DFT results

Sn₄SSe₇ [Pm]; PBE (remark: doubtful: it includes the strain energy of another functional's geometry); formation energy -0.18 eV per atom
BaAuBi [P63/mmc]; MACE-MPA-0 (machine-learned potential); elastic constant C44 19.71 GPa; Poisson's ratio (Hill average) 0.272; longitudinal speed of sound in a polycrystal 2.619 km/s; transverse speed of sound in a polycrystal 1.465 km/s; elastic Debye temperature 150.8 K
Ga₄PAs₃ [I4̄2m]; HSE06@PBE; calculated smallest direct gap 1.212 eV [measured: Ga4PAs3 (alloy, F-43m): band gap = 1.72 eV (film, photoluminescence)]
MoNbN₂ [R3̄m], in the unit cell of ZrNbN₂; PBE; mean distance to the nearest neighbour 2.250 Å; mean distance from the Mo site to its 6 nearest neighbours 2.256 Å
Pb2HfSnO6 [P4/mmm]; r2SCAN+rVV10; calculated band gap 2.97 eV
Re₃Co₅ [Pmm2], in the unit cell of Re₃Ru₅; PBEsol; mean distance to the nearest neighbour 2.634 Å; mean distance from the Co site to its 12 nearest neighbours 2.677 Å
CaHfO2S [P4/mmm], at 9 GPa; GW (G0W0@PBE); calculated band gap 3.56 eV
GeSi₇ [C2/m]; Tersoff (force field); volume 20.3 Å³ per atom
MgZn₄O₅ [P6₃mc]; PBEsol; volume 11.9 Å³ per atom
Mg₆CdZnO₈ [P4/mmm], +1.5% (001) biaxial strain; HSE06@PBE; calculated smallest direct gap 4.347 eV
La₂Ag₃Ni₃Al₄ [Amm2]; MACE-MPA-0 (machine-learned potential); formation energy -0.40 eV per atom
YGa₂AlN₄ [P2/m]; LDA; mean distance from the Ga site to its 6 nearest neighbours 2.154 Å
Cd₂HgSTe₂ [P3m1]; Stillinger-Weber (force field) (remark: without LO-TO splitting); highest zone-center phonon frequency 337 cm⁻¹
GaAl₂ [P3̄m1], -1.2% (0001) biaxial strain; r2SCAN (remark: doubtful: the k-mesh, or the interpolation on it, may be too coarse); mean in-plane stress, positive in tension -2.725 GPa
Cs₂RbYF₆ [Fm3̄m]; PET-MAD-S 1.6 (machine-learned potential); volume 22.3 Å³ per atom [measured: volume = 22.29 Å³/atom (diffraction)]
WTiMoS6, sheet, +1% uniaxial strain in its plane, at right angles to a shortest lattice vector, other dimensions held; CHGNet 0.3.0 (machine-learned potential); energy relative to the unstrained cell 0.779 meV/atom; uniaxial stress, positive in tension 0.855 N/m